Computed values

A two-dimensional structure of Sn3MgO4 was studied in r2SCAN, where its me* equals 0.65 m0.
NaLiCu2O2 [Immm] was studied in PBEsol, where its me* equals 0.79 m0.
Within PBE+D3(BJ), KLaSi2O6 [Pmn21] is found to have a me* of 0.56 m0.
A two-dimensional structure of Sb2S3 [R-3m] (1 monolayer) was studied in PBE+D3(BJ), where its me* equals 0.16 m0.
cubic CdSe [F-43m] was studied in WC, where its me* equals 0.04 m0. In experiments on CdSe (F-43m), the electron mass is 0.119 m_e (film, doped, 10.5 nm, 4.2 K, cyclotron resonance).
A two-dimensional structure of MgCd2Cl6 [P-31m] (2L) was studied in WC+SOC, where its me* equals 0.42 m0.
Within LDA, a sheet of 2H-PbI2 [P-3m1] (2 layers) is found to have a me* of 0.24 m0.
YScAl2O6 [R3] was studied in AM05, where its me* equals 0.67 m0.
A two-dimensional structure of ordered W0.5Mo0.5S2 [Cm] (2L) was studied in PBE+D3(BJ) (remark: doubtful), where its me* equals 0.75 m0.
Na4O12IBr3 [R3] was studied in PBEsol (remark: doubtful), where its me* equals 2.26 m0.
AlB3N2P2 [Cm] was studied in PBEsol+D3, where its me* equals 0.73 m0.
InAl4GaN6 [Cm] was studied in optB86b-vdW, where its me* equals 0.27 m0.